Computed values

Compound	Symmetry	Case	Method	Remark	Theoretical band gap [eV]	measured
ordered Sn0.25Ge0.25Si0.5O2	Pm, No. 6	-	PBEsol	-	2.04	-
IrIn	Pm-3m, No. 221	+3% biaxial strain in the (001) plane	r2SCAN	-	0.00	-
Sn2CGe	Pmm2	at 4.5 GPa	r2SCAN	-	0.00	-
Cd2MgS2Se	Imm2	-	rSCAN	-	2.06	-
ordered Mg0.25Zn0.75O	P3m1, No. 156	-	GW (G₀W₀@PBEsol)	-	2.54	Mg0.25Zn0.75O (alloy, P63mc): band gap = 3.83 eV (film, optical absorption)
InSrH3	Pm-3m, No. 221	-	PBEsol	-	0.00	-
InGa3Al2P6	P-4m2, No. 115	-1% biaxial strain in the (110) plane	PBE+D3(BJ)	-	1.37	-
NiAs-type MnSe	P63/mmc	-	PBE	doubtful: the gap is so narrow that the bands may be crossed or inverted	0.06	MnSe (NaCl type, Fm-3m): band gap = 2.5 eV
Sr2MgOsO6	Fm-3m, No. 225	+2.25% shear strain between [110] and [001]	PBE	-	0.00	-
MoSeTe	P-3m1, No. 164	+2% biaxial strain in the (0001) plane	GW (G₀W₀@PBE)	doubtful	0.70	-
CuAu-ordered GaP0.5As0.5	-	-	GW (G₀W₀@PBE)	-	1.65	GaP0.5As0.5 (alloy, F-43m): band gap = 2.0 eV (300 K)
Co2CuIn	P3m1, No. 156	-	PBE	-	0.00	-
ordered Sc0.8In0.2N	R-3m, No. 166	+1.5% biaxial strain in the (0001) plane	PBEsol	-	0.43	-
fcc elemental tin	-	-2.4% uniaxial strain along [111]	PBEsol	-	0.00	unstrained Sn (α, Fd-3m): band gap = 0.0 eV (0 K)
BiSb3Se6	R3m, No. 160	-	r²SCAN+rVV10	-	0.00	-
LaZr3Si4	Pm, No. 6	-2.25% biaxial strain in the (001) plane, other dimensions held	PBE	-	0.00	-
cubic perovskite lead(II) titanate	-	-	HSE03	-	2.48	-
ordered Cd0.5Hg0.5Br2	-	2D form	PBE+D3(BJ)	-	2.14	-
ordered Ba0.5Ca0.5TiO3	P4/mmm, No. 123	on the lattice of BaCaHf2O6	r2SCAN	-	1.92	-
InGaZnO4	R3m	-	PBE	-	1.15	InGaZnO4 (R-3m): band gap = 3.5 eV (single crystal)
PdPt5GeSi5	Pmm2, No. 25	-	WC	-	0.00	-
rock-salt RbCl	Fm-3m	+3% biaxial strain in the (001) plane	GW (G₀W₀@PBE)	-	7.59	unstrained RbCl (NaCl type, Fm-3m): band gap = 8.2 eV
Mn2OTe	P3m1, No. 156	-	PBEsol	-	0.00	-
K5Sr2Bi3	I4/mmm, No. 139	on the lattice of Rb5Sr2Bi3	r²SCAN+rVV10	-	0.19	-